Compound, Symmetry, Case, observed, Functional, Remark, Result
Ti₄HfS₁₀, P3̄m1, "V_S (q = 0) center (site 5 of 5), supercell size: 45 atoms", -, B3LYP, doubtful, calculated largest spacing between adjacent energy levels near the Fermi level 0.549 eV; calculated gap between the highest occupied and lowest unoccupied levels 0.410 eV
Al₃GaP₂Sb₂, Amm2, "In_Ga center, substituted fraction x = 1/4", -, GGA-PBEsol, -, calculated largest spacing between adjacent energy levels near the Fermi level 0.380 eV; calculated gap between the highest occupied and lowest unoccupied levels 0.380 eV
ramsdellite TiO2, Pnma, "Cu substituting for Ti, 1 in 8", undoped TiO2 (phase not stated): band gap = 3.0 eV (298 K), HSE, -, calculated largest spacing between adjacent energy levels near the Fermi level 1.984 eV; calculated gap between the highest occupied and lowest unoccupied levels 1.984 eV; total magnetization of the cell 1 Bohr magnetons; largest atomic spin magnetic moment 0.663 Bohr magnetons
Ruddlesden-Popper Ba2SnO4, I4/mmm, "Sr substituting for Ba, 1 in 10", -, DSH+SOC, -, calculated largest spacing between adjacent energy levels near the Fermi level 5.762 eV; calculated gap between the highest occupied and lowest unoccupied levels 5.762 eV
Zn₆SSe₅, Pmm2, -, -, GGA-PBEsol, -, calculated largest spacing between adjacent energy levels near the Fermi level 1.303 eV; calculated gap between the highest occupied and lowest unoccupied levels 1.303 eV
1T-tin disulfide, -, "Pt_Sn center, substituted fraction x = 1/9", "undoped SnS2 (P-3m1): band gap = 2.14 eV (300 K, optical absorption)", rVV10, -, calculated largest spacing between adjacent energy levels near the Fermi level 1.099 eV; calculated gap between the highest occupied and lowest unoccupied levels 1.099 eV
NaF3, R-3m, -, -, DSH, -, calculated largest spacing between adjacent energy levels near the Fermi level 6.958 eV; calculated gap between the highest occupied and lowest unoccupied levels 6.958 eV
Li₃TaO₄ (lithium orthotantalate), P2/c, -, "Li3TaO4 (alloy, Fm-3m): band gap = 4.65 eV", OFR2, -, calculated largest spacing between adjacent energy levels near the Fermi level 4.523 eV; calculated gap between the highest occupied and lowest unoccupied levels 4.523 eV
In2Ga3AlN6, R3, "P substituting for N (site 4 of 4), 1 in 12", -, HSE, -, calculated largest spacing between adjacent energy levels near the Fermi level 2.078 eV; calculated gap between the highest occupied and lowest unoccupied levels 2.078 eV
ScNaRb₂Br₆, I4/m, "V_Br (q = 0) center (4-fold site), supercell size: 30 atoms", -, HSE, -, calculated largest spacing between adjacent energy levels near the Fermi level 3.838 eV; calculated gap between the highest occupied and lowest unoccupied levels 0.048 eV; total magnetization of the cell 1 Bohr magnetons; largest atomic spin magnetic moment 0.690 Bohr magnetons
orthorhombic ZnSiN2, Pna21, "As substituting for N (site 2 of 2), 1 in 16", -, DD-RSH-CAM, -, calculated largest spacing between adjacent energy levels near the Fermi level 4.082 eV; calculated gap between the highest occupied and lowest unoccupied levels 4.082 eV
CsBF₄ (cesium tetrafluoroborate), Pnma, "K_Cs center, substituted fraction x = 1/4", -, HSE, -, calculated largest spacing between adjacent energy levels near the Fermi level 10.09 eV; calculated gap between the highest occupied and lowest unoccupied levels 10.09 eV
HfZr2TiS8, P-3m1, "As substituting for S (site 1 of 4), 1 in 24", -, HSE06+D3(BJ), -, calculated largest spacing between adjacent energy levels near the Fermi level 0.683 eV; calculated gap between the highest occupied and lowest unoccupied levels 0.000 eV
GaMnLa₃S₇, P6₃, "V_La (q = 0) center, supercell size: 24 atoms", -, r²SCAN, not the ground state, calculated largest spacing between adjacent energy levels near the Fermi level 0.298 eV; calculated gap between the highest occupied and lowest unoccupied levels 0.298 eV
SnGe₃O₈, C2/m, "Oᵢ (q = 0) center, supercell size: 36 atoms", -, MVS, -, calculated largest spacing between adjacent energy levels near the Fermi level 2.911 eV; calculated gap between the highest occupied and lowest unoccupied levels 2.911 eV
As₂O₃ (arsenic trioxide), -, "V_O (q = 0) center (site 2 of 3) in a sheet, supercell size: 20 atoms", -, BLYP, -, calculated largest spacing between adjacent energy levels near the Fermi level 2.631 eV; calculated gap between the highest occupied and lowest unoccupied levels 2.631 eV
Cd₈S₃Se₃Te₂, Pm, -, -, r2SCANh, -, calculated largest spacing between adjacent energy levels near the Fermi level 1.375 eV; calculated gap between the highest occupied and lowest unoccupied levels 1.375 eV
VNbO₅, Pnma, "Mn_Nb center, substituted fraction x = 1/4", -, GGA-PBEsol, -, calculated largest spacing between adjacent energy levels near the Fermi level 0.662 eV; calculated gap between the highest occupied and lowest unoccupied levels 0.000 eV
Hg₃CdSeTe₃, R3m, -, -, HSE, -, calculated largest spacing between adjacent energy levels near the Fermi level 0.305 eV; calculated gap between the highest occupied and lowest unoccupied levels 0.305 eV
K2CuBr3, Pnma, "neutral K interstitial, 48-atom cell", -, GGA-PBEsol, -, calculated largest spacing between adjacent energy levels near the Fermi level 1.855 eV; calculated gap between the highest occupied and lowest unoccupied levels 0.000 eV
ZnN6, P1, "B substituting for Zn, 1 in 4", -, HISS, -, calculated largest spacing between adjacent energy levels near the Fermi level 3.706 eV; calculated gap between the highest occupied and lowest unoccupied levels 3.706 eV; total magnetization of the cell 1 Bohr magnetons; largest atomic spin magnetic moment 0.297 Bohr magnetons
double perovskite La₂MgGeO₆, -, "Ga_Ge center, substituted fraction x = 1/7", -, GGA-PBEsol, -, calculated largest spacing between adjacent energy levels near the Fermi level 4.425 eV; calculated gap between the highest occupied and lowest unoccupied levels 0.000 eV
Li2MnSnSe4, I-4, "Cr substituting for Mn, 1 in 4", undoped Li2MnSnSe4 (orthorhombic): band gap = 2.03 eV, r²SCAN, -, calculated largest spacing between adjacent energy levels near the Fermi level 0.504 eV; calculated gap between the highest occupied and lowest unoccupied levels 0.504 eV
SnZnAg₂Te₄, I4̄2m, "Cu_Zn center, substituted fraction x = 1/4", -, HSE, -, calculated largest spacing between adjacent energy levels near the Fermi level 0.318 eV; calculated gap between the highest occupied and lowest unoccupied levels 0.000 eV
GaAsS₃Se, P1, "Se_S (q = 0) center (site 3 of 3), supercell size: 36 atoms", -, HSE, -, calculated largest spacing between adjacent energy levels near the Fermi level 2.403 eV; calculated gap between the highest occupied and lowest unoccupied levels 2.403 eV
Sr2Sn3O8, C2/m, "S substituting for O (site 2 of 3), 1 in 16", -, ωB97X, -, calculated largest spacing between adjacent energy levels near the Fermi level 8.305 eV; calculated gap between the highest occupied and lowest unoccupied levels 8.305 eV
MgCdZnO3, P63mc, "neutral Zn vacancy, 48-atom cell", -, HSE, doubtful, calculated largest spacing between adjacent energy levels near the Fermi level 1.111 eV
Cd2HgZn3Se6, P3m1, -, -, GGA-PBEsol, -, calculated largest spacing between adjacent energy levels near the Fermi level 0.270 eV
Ni₂GeO₄ (nickel germanate), Fd3̄m, -, "ordered moment = 2.2 μB (cubic, for Ni, 4.2 K)", DD-RSH-CAM, -, calculated largest spacing between adjacent energy levels near the Fermi level 4.597 eV; calculated gap between the highest occupied and lowest unoccupied levels 4.597 eV; largest atomic spin magnetic moment 1.835 Bohr magnetons
chalcopyrite copper aluminum disulfide, -, "Cr_Al center, substituted fraction x = 1/10", "undoped CuAlS2 (chalcopyrite, I-42d): band gap = 3.5 eV", HSE, -, calculated largest spacing between adjacent energy levels near the Fermi level 1.630 eV; calculated gap between the highest occupied and lowest unoccupied levels 1.037 eV; total magnetization of the cell 3 Bohr magnetons; largest atomic spin magnetic moment 3.127 Bohr magnetons
ZnSnO3, R32, -, "ZnSnO3 (R-3): optical gap = 3.7 eV (at an unstated temperature, by optical absorption)", rMGGAC, -, calculated largest spacing between adjacent energy levels near the Fermi level 2.232 eV; calculated gap between the highest occupied and lowest unoccupied levels 2.232 eV
Mg₃V₂O₈ (magnesium orthovanadate), Cmce, -, "optical gap = 3.85 eV (fundamental absorption boundary, optical absorption)", GW (G0W0 from r2SCAN), -, calculated largest spacing between adjacent energy levels near the Fermi level 5.963 eV; calculated gap between the highest occupied and lowest unoccupied levels 5.963 eV